{"compound": "LaPt", "space_group": "Cmcm, no. 63", "method": "AM05", "volume [Å³ per atom]": 24.3}
{"compound": "sulvanite Cu3NbSe4", "space_group": "P-43m", "method": "revPBE+D3", "volume [Å³ per atom]": 20.9}
{"compound": "Ba2GdInSe5", "space_group": "Cmc21, no. 36", "method": "vdW-DF2", "volume [Å³ per atom]": 33.3, "experiment": "volume = 29.57 Å³/atom (153 K, diffraction)"}
{"compound": "ZnAl2O4 spinel", "space_group": "Fd-3m, no. 227", "method": "HSE06+D3", "volume [Å³ per atom]": 9.2, "experiment": "volume = 9.44 Å³/atom (diffraction)"}
{"compound": "lacunar spinel GaNb4S8", "method": "HSE06+D3", "volume [Å³ per atom]": 18.2, "experiment": "volume = 19.15 Å³/atom (50 K, diffraction)"}
{"compound": "cubic VO", "method": "DFT-PBE", "volume [Å³ per atom]": 9.5, "experiment": "volume = 8.74 Å³/atom (diffraction)"}
{"compound": "Mg48Si34O85(OH)62", "space_group": "Pm", "method": "HSE06+D3", "volume [Å³ per atom]": 9.7}
{"compound": "kieserite-type FeSO4·H2O", "method": "vdW-DF-cx", "volume [Å³ per atom]": 10.1, "experiment": "volume = 10.12 Å³/atom (298 K, diffraction)"}